Calculations on a neutral In vacancy in InGaN2 (space group P-4m2) (32-atom cell, from the pure elements) with MACE-MPA-0 (machine-learned potential) yield a ΔEf of 5.0 eV.
Experiment gives Mg (P63/mmc) a volume of 23.79 Å³/atom (diffraction). With PBEsol, we obtain for hcp elemental magnesium an atomic volume of 22 Å³ per atom.
Calculations on an ultrathin sheet of SSeTa (space group P63mc, No. 186) (1L) with vdW-DF-C09 (remark: doubtful) yield a work function of 5.7 eV.
Calculations on the (010) facet of Ag2CoCu (space group C2/m, No. 12) (5.4 Å slab) with PBEsol yield a magnetic moment per atom of 0.4 μB per atom.
With PBE, we obtain for a neutral Al-on-Cu antisite defect (Al_{Cu}) (site 2 of 2) in AlCu3 (space group P4/mmm, No. 123) (Al-rich environment, 32 atoms per supercell) a ΔEf of -0.2 eV.
With HSEsol, we obtain for Ti replacing Bi (Ti_{Bi}) in a sheet of bismuth(III) bromide (12.5% Ti-doped) a calculated HOMO-LUMO gap of 2.488 eV, a total spin moment per cell of 1 μ_B and a highest spin magnetic moment among all atomic sites of 0.932 μ_B.
With RPBE, we obtain for the (110) surface of BaMnAu2 (space group P4/mmm) (9.7 Å film) a work function of 2.4 eV.
With PBE, we obtain for a neutral lattice vacancy (v_{B}) (7-fold site) in alpha-rhombohedral elemental boron (48-atom supercell, elemental reference states) (remark: doubtful: it includes the strain energy of another functional's geometry) a ΔEf of 3.1 eV.
With r2SCAN, we obtain for Au replacing Ru (Au_{Ru}) in zirconium ruthenium phosphide (space group P31m, No. 157) (1 of 9 replaced) (remark: doubtful: it includes the strain energy of another functional's geometry) a substitution energy E_sub of 1.5 eV.
With PBEsol, we obtain for an ultrathin sheet of S5TeW3 (space group Cm, No. 8) (1L) (remark: doubtful) an ionization potential (IP) of 5.1 eV.
Calculations on the (001) facet of B20 AlPt (9.8 Å slab) with WC yield a work function of 4.6 eV.
Calculations on the (111) facet of germanium (H-terminated 16.4 Å slab) with LDA yield a calculated lowest direct bandgap of 0.474 eV.
Calculations on Bi7Si (space group Pm-3m) with PBEsol (remark: doubtful: the cell and its end members may not have kept one structure) yield a mixing energy relative to Si and Bi in the Pm-3m structure of 132.7 meV atom⁻¹.
With r2SCAN, we obtain for a neutral Zr-on-Ti antisite defect (Zr_{Ti}) (site 1 of 2) in ordered Zr0.25Ti0.75MoSi2 (space group C2, No. 5) (32-atom supercell, elemental reference states) a ΔEf of 0.1 eV.
Calculations on As substituting for Si in B20 RhSi (space group P213) (1 in 16) with PET-MAD-S 1.6 (machine-learned potential) yield a substitution energy E_sub of 1.6 eV.
With PBEsol, we obtain for a (100) slab of magnesium metagermanate (thickness: approx. 11 Å, indexing: ordered cell, substitution: Te for outermost O) a calculated E_gap of 0.0 eV.